DFT-r2SCAN gives monoclinic O9P2Ti2 (space group C2/m) (T = 600 K) a cubic anharmonicity of the forces at classical thermal amplitudes as a percentage of the harmonic term of 19, a percent of heat-carrying phonon scattering due to four-phonon processes of 25 and a percent of lattice heat conduction due to interband phonon tunneling of 34.

r²SCAN+U predicts that MgFe3Cr8O16 (space group P-4m2) has a √⟨u_c²⟩ of O at 298 K of 0.068 angstrom and a √⟨u_⊥c²⟩ of O at 298 K of 0.068 angstrom.

DFT-r2SCAN predicts that rhombohedral BrKO3 (space group R3m) has an optical permittivity ε_opt of 2.76, an ionic contribution to the dielectric constant of 3.52, an index of refraction of 1.66, an optical birefringence of 0.133, a reflectance R (hν < Eg) of 0.062 and an electronic part of the polarisability (αel) of 7.46 Å³ per formula unit. As measured, BrKO3 (R3m) has a refractive index of 1.68 (rhombohedral, single crystal, at 589 nm, in the basal plane).

DFT-r2SCAN gives trigonal Ca5O15Ta4 (space group P-3c1) an atomisation energy per atom including spin-orbit effects of 6.79 eV/atom.

r²SCAN+U gives orthorhombic MnO4V (space group Imma) a ΔHf of -2.2 eV/atom.

DFT-r2SCAN predicts that monoclinic ordered ZnSiSb0.5As1.5 (space group C2) has an energy above the convex hull of 32 meV atom⁻¹, a crystal binding energy relative to isolated atoms of 3.12 eV/atom, a mass density of 4.84 g/cm^3 and an E_form (SOC) of -0.195 eV/atom.

DFT-r2SCAN predicts that orthorhombic CuMg3O4 (space group Cmmm) has a ΔHf of -2.4 eV/atom.

DFT-r2SCAN gives hexagonal GaOSbSr (space group P63mc) (remark: signs depend on the cell's orientation) an ionic Pockels coefficient r51 of 1.04 pm/V, an ionic Pockels coefficient r33 of 0.30 pm/V and an ionic Pockels coefficient r13 of 0.28 pm/V.

DFT-HSE06 predicts that monoclinic As2CaCoO7 (space group P21/c) has an optical permittivity ε_opt of 3.08, an index of refraction of 1.75, an optical birefringence of 0.029, a reflectance R (hν < Eg) of 0.075 and an electronic part of the polarisability (αel) of 14.1 Å³ per formula unit.

r²SCAN+U predicts that Ag2FeInO4 (space group P-3m1) has a √⟨u_c²⟩ of Ag at 298 K of 0.073 angstrom, a √⟨u_⊥c²⟩ of Ag at 298 K of 0.123 angstrom, a √⟨u_c²⟩ of Fe at 298 K of 0.087 angstrom, a √⟨u_⊥c²⟩ of Fe at 298 K of 0.075 angstrom, a √⟨u_c²⟩ of In at 298 K of 0.087 angstrom and a √⟨u_⊥c²⟩ of In at 298 K of 0.066 angstrom.

DFT-r2SCAN predicts that tetragonal Rh3Ti4V (space group I4/mmm) has an a-axis plasma energy of 2.7 eV and an ωp (E ∥ c) of 1.9 eV.

r²SCAN+U gives hexagonal delafossite AgFeO2 a volume per atom of 12 Å³/atom. Experiment gives AgFeO2 (R-3m) a volume of 12.39 Å³/atom (diffraction).

r²SCAN+U gives triclinic CrO7P2Zn (space group P-1) (T = 600 K) a κph ∥ a of 1.8 W/(m·K), a κL,b of 2.2 W/(m·K) and a lattice thermal conductivity κl in the c direction of 1.4 W/(m·K).

r²SCAN and r²SCAN+rVV10 gives orthorhombic SnTe4Zr (space group Cmc21) a highest polar LO phonon frequency of 225 cm⁻¹.

r²SCAN with spin–orbit coupling gives holes in SrCaZnSbP (space group Cmc21) (remark: The undoped crystal's own electrons and holes change the coefficient by 10 μV/K or more up to 10¹⁸ per cm³ at 600 K and up to 10¹⁹ at 900 K, and the second set's often at heavier doping and lower temperature too. Those values hang on the gap, and on giving electrons and holes the same relaxation time. r2SCAN usually makes a gap too narrow. HSE06 gives these bands a gap of 0.61 eV) a Seebeck coefficient at 300 K and a carrier concentration of 1e+18 cm⁻³ of 342 μV K⁻¹, a Seebeck coefficient at 300 K and a carrier concentration of 1e+19 cm⁻³ of 158 μV K⁻¹ and a Seebeck coefficient at 300 K and a carrier concentration of 1e+20 cm⁻³ of 49 μV K⁻¹.

DFT-r2SCAN gives NiCoCr4S8 (space group F-43m) a Ni RMS displacement per axis at 0 K of 0.044 angstrom, a Co RMS displacement per axis at 0 K of 0.043 angstrom, a Cr RMS displacement per axis at 0 K of 0.042 angstrom and a S RMS displacement per axis at 0 K of 0.048 angstrom.